Simulation summary

formula & space group & system & observed & method & atomic volume [Å^3/atom] \\
\hline
CNbTi & P3m1 & 3 + 3 superlattice & - & PBEsol & 13.3 \\
BiO$_4$Sb & I4$_1$/a & - & BiO4Sb (C2/c): volume = 12.86 Å³/atom (293 K, diffraction) & HSE06 & 13.6 \\
AuCsHgTe$_2$ & Cmme & - & - & HSE06 & 39.0 \\
BSc$_3$ & R$\bar{3}$m & - & - & r2SCAN & 20.9 \\